Relaxed structures from a DFT study of Mn on Y's site in Y2O3 (Ia-3)

They can include metastable forms and reference structures, such as a clean host or a free molecule. Learned potentials proposed many of the starting structures, and made any amorphous part.

A periodic cell (MnO48Y31, charge +2, net moment 2 μB), relaxed in HSE06 with forces of up to 0.16 eV/Å left:
80
Lattice="0 0 -10.6087 0 10.6087 0 10.6087 0 0" pbc="T T T"
Y 7.963 2.264 -10.594
Y 2.631 2.989 -10.562
O 9.263 9.399 -9.786
O 3.853 1.39 -9.574
O 6.819 3.915 -9.573
O 1.488 6.749 -9.566
O 1.211 9.834 -9.463
O 9.771 1.334 -9.377
O 1.034 3.856 -9.219
O 6.351 6.818 -9.248
O 4.178 9.123 -9.224
O 6.732 1.043 -9.125
O 3.915 4.256 -9.121
O 9.228 6.437 -9.127
Y 10.6 7.961 -8.374
Y 5.331 2.673 -8.309
Y 7.615 5.321 -7.96
Y 8.344 10.588 -7.987
Y 3.059 0.07 -7.941
Y 2.307 5.328 -7.944
Y 0.053 2.651 -7.618
Y 5.294 7.949 -7.608
O 1.395 0.99 -6.803
O 9.247 4.249 -6.828
O 3.913 6.361 -6.781
O 6.701 9.566 -6.823
O 4.261 1.482 -6.694
O 6.361 3.823 -6.698
O 1.034 6.827 -6.701
O 9.587 9.121 -6.75
O 9.144 1.37 -6.427
O 1.492 3.898 -6.356
O 6.789 6.688 -6.359
O 3.798 9.247 -6.348
Y 2.662 2.296 -5.272
Y 7.962 2.986 -5.331
Y -0.001 5.3 -5.31
Y 5.304 5.298 -5.31
Y 2.648 7.62 -5.278
Y 7.959 8.297 -5.337
Y 0.008 10.597 -5.298
Y 5.316 10.6 -5.292
O 6.821 1.358 -4.252
O 3.821 3.903 -4.259
O 9.125 6.691 -4.253
O 1.486 9.232 -4.115
O 1.037 1.482 -3.875
O 9.563 3.791 -3.922
O 4.245 6.774 -3.924
O 6.368 9.107 -3.929
O 3.912 1.036 -3.777
O 6.69 4.245 -3.83
O 1.36 6.355 -3.794
O 9.232 9.562 -3.839
Y 5.324 2.647 -2.993
Y 10.55 7.934 -2.986
Y 2.99 5.267 -2.664
Y 8.295 5.279 -2.666
Y 7.613 10.554 -2.652
Y 2.262 0.045 -2.586
Y 10.583 2.635 -2.259
Y 5.295 7.938 -2.333
O 1.368 4.197 -1.484
O 6.692 6.357 -1.499
O 3.881 9.557 -1.493
O 6.419 1.48 -1.38
O 4.245 3.781 -1.369
O 9.564 6.764 -1.384
O 9.319 0.822 -1.306
O 3.803 6.675 -1.056
O 6.753 9.219 -1.056
O 0.873 9.286 -1.117
O 9.115 3.872 -1.042
O 1.238 1.298 -0.829
Y 7.952 7.634 -0.053
Y 5.312 0.004 -0.013
Mn 10.493 0.117 -0.004
Y 5.315 5.289 -0.008
Y 10.602 5.298 -0.006
Y 2.721 8.276 -0.029

A periodic cell (MnO48Y31, charge -2, net moment 4 μB), relaxed in HSE06 with forces of up to 0.12 eV/Å left:
80
Lattice="0 0 -10.6087 0 10.6087 0 10.6087 0 0" pbc="T T T"
Y 7.966 7.635 -10.603
Y 2.557 2.927 -10.507
Mn 0.166 0.161 -10.444
O 3.94 1.395 -9.639
O 6.795 3.924 -9.575
O 1.488 6.708 -9.576
O 9.087 9.211 -9.528
O 9.524 1.505 -9.226
O 0.971 3.941 -9.216
O 6.332 6.798 -9.236
O 4.257 9.138 -9.237
O 6.706 1.033 -9.123
O 3.906 4.26 -9.102
O 9.214 6.35 -9.135
O 1.384 9.525 -9.106
Y 5.321 2.648 -8.331
Y 10.592 7.992 -8.337
Y 2.927 0.103 -8.054
Y 2.28 5.322 -7.962
Y 7.616 5.302 -7.968
Y 8.33 10.6 -7.991
Y 0.103 2.556 -7.684
Y 5.281 7.983 -7.618
O 9.231 4.262 -6.808
O 3.918 6.355 -6.797
O 6.681 9.565 -6.803
O 1.395 0.972 -6.67
O 4.258 1.509 -6.704
O 6.353 3.815 -6.692
O 1.035 6.796 -6.688
O 9.566 9.108 -6.668
O 9.139 1.374 -6.352
O 1.508 3.907 -6.352
O 6.784 6.684 -6.355
O 3.801 9.231 -6.349
Y 2.647 2.281 -5.289
Y 7.982 2.992 -5.33
Y 5.298 5.299 -5.312
Y 10.602 5.285 -5.327
Y 2.641 7.616 -5.309
Y 7.951 8.3 -5.311
Y 5.284 10.603 -5.327
Y 10.593 10.604 -5.276
O 6.796 1.375 -4.278
O 3.814 3.919 -4.257
O 9.109 6.67 -4.274
O 1.476 9.215 -4.26
O 1.033 1.488 -3.905
O 9.564 3.808 -3.929
O 4.254 6.785 -3.927
O 6.335 9.11 -3.941
O 3.923 1.035 -3.816
O 6.683 4.255 -3.826
O 1.374 6.333 -3.812
O 9.212 9.536 -3.806
Y 5.3 2.642 -2.994
Y 0.007 7.967 -2.976
Y 8.298 5.3 -2.659
Y 7.633 0.008 -2.645
Y 2.991 5.28 -2.628
Y 2.273 10.596 -2.617
Y 10.6 2.62 -2.281
Y 5.3 7.952 -2.311
O 9.208 1.086 -1.526
O 1.372 4.259 -1.47
O 6.669 6.336 -1.5
O 3.942 9.566 -1.504
O 6.349 1.476 -1.396
O 4.261 3.802 -1.379
O 9.535 6.805 -1.398
O 1.082 9.088 -1.4
O 1.503 1.386 -1.085
O 6.804 9.214 -1.074
O 9.108 3.943 -1.044
O 3.807 6.682 -1.046
Y 7.992 2.274 -0.017
Y 5.284 5.283 -0.008
Y 10.604 5.335 -0.016
Y 2.62 8.331 -0.012
Y 5.332 10.595 -0.006

A periodic cell (MnO48Y31, charge +4, net moment 6 μB), relaxed in DD-RSH-CAM with forces of up to 0.13 eV/Å left:
80
Lattice="0 0 -10.6087 0 10.6087 0 10.6087 0 0" pbc="T T T"
Y 8.023 2.226 -10.591
Y 2.688 3.06 -10.491
Mn 10.535 10.515 -10.523
O 9.294 9.325 -9.795
O 3.812 1.407 -9.592
O 6.83 3.891 -9.596
O 1.484 6.739 -9.586
O 9.767 1.226 -9.313
O 4.139 9.157 -9.258
O 1.213 9.761 -9.304
O 1.041 3.873 -9.207
O 9.237 6.404 -9.162
O 6.37 6.79 -9.165
O 6.729 1.03 -9.116
O 3.929 4.277 -9.115
Y 0.013 7.978 -8.365
Y 5.336 2.641 -8.318
Y 7.674 5.231 -8.071
Y 2.944 0.089 -7.977
Y 2.301 5.334 -7.952
Y 8.346 10.576 -7.976
Y 5.176 8.052 -7.725
Y 0.055 2.64 -7.619
O 9.242 4.239 -6.822
O 3.976 6.396 -6.768
O 6.679 9.441 -6.807
O 1.387 1.067 -6.737
O 4.251 1.499 -6.702
O 6.367 3.817 -6.727
O 1.042 6.821 -6.727
O 9.584 9.146 -6.734
O 9.119 1.375 -6.428
O 1.492 3.93 -6.353
O 3.751 9.268 -6.406
O 6.962 6.555 -6.214
Y 5.239 5.115 -5.373
Y 2.555 7.674 -5.382
Y 10.602 0.033 -5.313
Y 2.651 2.305 -5.285
Y 7.961 2.976 -5.336
Y 10.603 5.31 -5.332
Y 8.019 8.395 -5.264
Y 5.29 10.607 -5.304
O 9.117 6.705 -4.273
O 6.809 1.357 -4.248
O 3.801 3.952 -4.216
O 1.469 9.24 -4.218
O 4.358 6.95 -4.027
O 9.547 3.813 -3.925
O 6.659 4.25 -3.871
O 6.355 9.122 -3.888
O 3.913 1.047 -3.807
O 1.052 1.487 -3.828
O 1.445 6.377 -3.817
O 9.233 9.589 -3.833
Y 5.337 2.628 -2.971
Y 10.575 7.97 -2.97
Y 8.266 5.306 -2.674
Y 2.268 10.58 -2.697
Y 2.894 5.187 -2.571
Y 7.635 10.58 -2.629
Y 10.513 2.684 -2.345
Y 5.334 8.035 -2.209
O 1.366 4.108 -1.477
O 6.69 6.386 -1.456
O 3.865 9.602 -1.476
O 6.458 1.478 -1.378
O 9.558 6.745 -1.408
O 9.463 0.86 -1.273
O 4.239 3.799 -1.348
O 0.831 9.284 -1.268
O 3.778 6.7 -1.163
O 9.11 3.873 -1.064
O 6.764 9.245 -1.009
O 1.312 1.176 -0.648
Y 2.566 8.366 -0.062
Y 5.295 0.042 -0.004
Y 5.316 5.306 -0.014
Y 10.59 5.305 -0.004
Y 7.978 7.611 -0.04
